Simulation summary

According to HSE06, RbYS₂ [R-3m, no. 166] has a computed E_g of 3.25 eV. When RbYS2 (R-3m) is measured, the band gap is 4.04 eV (doped, band edge in photoluminescence excitation).

According to B3LYP, MgZn2O3 [I-4m2] (+4.5% uniaxial strain along [001]) has a computed E_g of 3.51 eV. Experimentally, MgZn2O3 (alloy, P63mc) has a band gap of 3.99 eV (film, optical transmission).

At the LDA level, CdCl₂ [R-3m, no. 166] (uniaxial [11-20] strain of +0.8%) shows a computed E_g of 3.06 eV. When unstrained CdCl2 (R-3m) is measured, the band gap is 6.4 eV (single crystal, near-normal-incidence reflectance).

At the HSE06@PBE level, AlB₃N₄ [P6₃mc, no. 186] shows a computed E_g of 6.36 eV.

At the GW (G₀W₀@PBE) level, CdZnS₂ [P-4m2, no. 115] shows a computed E_g of 2.52 eV.

According to HSE06, hexagonal Li₃P (+1.5% biaxial strain parallel to (11-20)) has a computed E_g of 1.30 eV.

At the PBEsol0 level, zinc-blende GaP [F-43m] shows a computed E_g of 2.87 eV. In experiments on it, the band gap is 2.26 eV (zinc blende, indirect).

According to PBE, zinc-blende InP [F-43m, no. 216] has a computed E_g of 0.44 eV. As measured, it has a band gap of 1.35 eV (cubic (-43m)).